Calculated properties

calcium dihydrogen arsenate (CaH4As2O8) in P-1, triclinic | r²SCAN+rVV10 | shear modulus of elasticity 27 GPa | modulus of elasticity in tension 67 GPa
Ag2BeSiSe4 in I-4, tetragonal | r2SCAN meta-GGA | shear modulus of elasticity 19 GPa | modulus of elasticity in tension 52 GPa
V3AsN in Cmcm, orthorhombic | DFT (PBEsol) | shear modulus of elasticity 81 GPa | modulus of elasticity in tension 217 GPa
Fe2Co3Al in P-3m1 | r2SCAN meta-GGA | shear modulus of elasticity 123 GPa | modulus of elasticity in tension 308 GPa
NdFeSi3 in I4mm | r2SCAN meta-GGA | shear modulus of elasticity 73.8 GPa | modulus of elasticity in tension 184 GPa
B19 MoRh | r2SCAN meta-GGA | shear modulus of elasticity 140 GPa | modulus of elasticity in tension 360 GPa
YIrAl in Pnma, orthorhombic | DFT (PBEsol) | shear modulus of elasticity 41 GPa | modulus of elasticity in tension 111 GPa
Sr3CuRhO6 in C2/c, monoclinic | r2SCAN meta-GGA | shear modulus of elasticity 57 GPa | modulus of elasticity in tension 145 GPa
Sc2Ti2O7 in Fd-3m, cubic | r2SCAN meta-GGA | shear modulus of elasticity 107.1 GPa | modulus of elasticity in tension 275 GPa
Zn2SnS4 in I-42m, tetragonal | r2SCAN meta-GGA | shear modulus of elasticity 25 GPa | modulus of elasticity in tension 62 GPa
Pd3Ge in I4/mcm, tetragonal | r2SCAN meta-GGA | shear modulus of elasticity 48 GPa | modulus of elasticity in tension 131 GPa
orthorhombic magnesium silicon nitride | r2SCAN meta-GGA | shear modulus of elasticity 114 GPa | modulus of elasticity in tension 284 GPa [experiment: shear modulus 113 GPa (powder), Young's modulus 281 GPa (powder)]
Cr3CAs in Cmcm | r2SCAN meta-GGA | shear modulus of elasticity 82 GPa | modulus of elasticity in tension 197 GPa
Li2MgSnSe4 in I-4, tetragonal | r2SCAN meta-GGA | shear modulus of elasticity 14 GPa | modulus of elasticity in tension 37 GPa
magnesite (MgCO3) in R-3c | r2SCAN meta-GGA | shear modulus of elasticity 72 GPa | modulus of elasticity in tension 179 GPa [experiment: shear modulus 68 GPa (magnesite), Young's modulus 169.7 GPa (magnesite)]
ThNiPb in F-43m | r2SCAN meta-GGA | shear modulus of elasticity 51 GPa | modulus of elasticity in tension 131 GPa